DFT results

## CaAg3In(100) surface [I4mm, no. 107], 10.3 Å film
DFT (PBEsol) results
DOS near E_F (about ±0.2 eV): 0.487 states/eV per atom

## YTlGeBr6 [P312, no. 149]
HSE06 hybrid DFT results
calculated band gap: 4.08 eV

## γ′-Ni3Al [Pm-3m]
SCAN results
DOS near E_F (about ±0.4 eV): 0.587 states/eV per atom
spin polarisation of the electronic states near the Fermi level: -48.28 %
largest atomic spin magnetic moment: 0.335 Bohr magnetons
experiment: ordered moment = 0.075 μB (cubic Cu3Au type (L1_2), for Ni, magnetisation)

## Sc2AgGa2 [C2/m, no. 12], Zr_{Sc} (next to 4 Ag and 6 Ga), 1 in 12
DFT (PBEsol) results
DOS near E_F (about ±0.4 eV): 0.674 states/eV per atom

## ordered InGa0.5Al0.5S3 [C2/c, no. 15]
r2SCAN meta-GGA results
directionally averaged hole effective mass (harmonic mean): 2.523 m0

## ScSbTe [I4/mmm, no. 139], Cl_{Te}, 1 in 10
HSE06 hybrid DFT results
remark: doubtful
substitution energy E_sub: -0.80 eV

## Sc4SnBiN2 [P-6m2], P substituting for N, 1 in 8
HSE06 hybrid DFT results
DOS near E_F (about ±0.4 eV): 0.359 states/eV per atom

## Gd4RhIn [F-43m], Ge substituting for In, 1 in 4
r2SCAN meta-GGA results
DOS near E_F (about ±0.4 eV): 0.820 states/eV per atom
spin polarisation of the electronic states near the Fermi level: 14.04 %
total spin moment m_s of the cell: 120.3 Bohr magnetons
largest atomic spin magnetic moment: 7.495 Bohr magnetons

## RhCoZnSn [F-43m]
SCAN+rVV10 results
DOS near E_F (about ±0.4 eV): 0.417 states/eV per atom
spin polarisation of the electronic states near the Fermi level: 0.13 %
largest atomic spin magnetic moment: 1.446 Bohr magnetons

## InSbSe3, nanosheet
DFT-LDA results
EA: 5.08 eV

## Pt2PdAl [P4/mbm], Ga substituting for Al, 1 in 8
DFT (PBEsol) results
substitution energy E_sub: 0.82 eV

## Sr2PbO4-type cadmium stannate
HSE06 hybrid DFT results
atomic volume: 12.7 A^3/atom
experiment: volume = 12.51 Å³/atom (diffraction)